With DFT (PBEsol), we obtain for FeMgLiO<sub>3</sub> [Imm2, no. 44] (remark: doubtful: it relaxed to a cell whose proportions differ from the given one's by over 8%) a net magnetic moment of 0.00 μB/atom.
With DFT (PBEsol), we obtain for FeTl<sub>2</sub>BiO<sub>6</sub> [P1, no. 1] (up-up-down spin configuration) a net magnetic moment of 0.17 μB/atom.
With DFT (PBEsol), we obtain for Mn<sub>2</sub>CaK<sub>2</sub>Te<sub>4</sub> [Cm, no. 8] a net magnetic moment of 0.00 μB/atom.
With r2SCAN meta-GGA, we obtain for Pt4Ni3Sn [I4/mmm] (spins ferromagnetic) a net magnetic moment of 0.40 μB/atom.
Calculations on Ni<sub>6</sub>IrFe [P4/mmm, no. 123] with WC yield a net magnetic moment of 0.87 μB/atom.
With N12, we obtain for VCsCl<sub>3</sub> [P6<sub>3</sub>/mmc, no. 194] (under biaxial strain of +1.5% in the (0001) plane) (remark: doubtful: the run may have ended in a false, metastable or unconverged electronic or spin state) a net magnetic moment of 0.45 μB/atom.
Calculations on RuTi<sub>2</sub> [P-3m1, no. 164] with HSE06 hybrid DFT yield a net magnetic moment of 0.49 μB/atom.
Calculations on MnPSe<sub>4</sub> [C2/m, no. 12] with HSE06 hybrid DFT yield a net magnetic moment of 0.46 μB/atom.
With optB86b-vdW, we obtain for IrCdF<sub>6</sub> [R-3, no. 148] a net magnetic moment of 0.13 μB/atom.
With DFT-LDA, we obtain for Al<sub>2</sub>CoIr [P4/mmm, no. 123] ((001) in-plane biaxial strain of +3%, no out-of-plane cell relaxation) a net magnetic moment of 0.00 μB/atom.
With N12, we obtain for Ag<sub>4</sub>Ni<sub>3</sub>Ir [R3m, no. 160] a net magnetic moment of 0.11 μB/atom.
With r2SCAN+rVV10, we obtain for NbCrSe5 [P21/m] a net magnetic moment of 0.41 μB/atom.
Calculations on AlCo<sub>7</sub> [Fm-3m, no. 225] ((001) in-plane biaxial strain of +1.6%, no out-of-plane cell relaxation) with r2SCAN meta-GGA yield a net magnetic moment of 1.46 μB/atom.
Calculations on CsCl-type CoSi [Pm-3m] (+1.6% uniaxial strain along [001]) with r2SCAN meta-GGA yield a net magnetic moment of 0.45 μB/atom.
Calculations on VSe [P63/mmc] (+1.6% uniaxial strain along [1-100]) with PBEsol+SOC (remark: not the ground state) yield a net magnetic moment of 1.29 μB/atom.
With DFT (PBEsol), we obtain for Ni<sub>4</sub>ErMg [F-43m, no. 216] a net magnetic moment of 0.52 μB/atom.
Calculations on VHfF<sub>6</sub> [Fm-3m, no. 225] with DFT (PBEsol) yield a net magnetic moment of 0.38 μB/atom.
Calculations on Sr2MnReO6 [Fm-3m] with r2SCAN-L (remark: doubtful) yield a net magnetic moment of 0.13 μB/atom. As measured, Sr2MnReO6 (double perovskite, P21/c) has a saturation moment per atom of 0.28 μB (4.2 K, at 5 T).
With HSE12, we obtain for rutile VO2 [P42/mnm] (-2.25% uniaxial strain along [110]) a net magnetic moment of 0.33 μB/atom.
Calculations on full-Heusler FeCo<sub>2</sub>Si (strained +3.6% in shear between [001] and [110]) with r2SCAN meta-GGA yield a net magnetic moment of 1.50 μB/atom. When unstrained FeCo2Si (L2_1 Heusler, Fm-3m) is measured, the saturation moment per atom is 1.5 μB.
Calculations on CoPt3 [Pm-3m] (+1% uniaxial strain along [001], other dimensions held) with LDA+SOC yield a net magnetic moment of 0.64 μB/atom. Experimentally, unstrained Co0.25Pt0.75 (Pm-3m) has a saturation moment per atom of 0.61 μB.
With DFT-LDA, we obtain for Mn2Pd3 [I4/mmm] (spins up-up-down) a net magnetic moment of 0.56 μB/atom.
Calculations on Ni<sub>3</sub>Cu<sub>3</sub>V<sub>2</sub> [Pmmm, no. 47] (+2.4% strain applied along the [010] axis) with DFT (PBEsol) yield a net magnetic moment of 0.63 μB/atom.
With PBEsol+SOC, we obtain for MnSrSO<sub>6</sub> [P312, no. 149] a net magnetic moment of 0.33 μB/atom.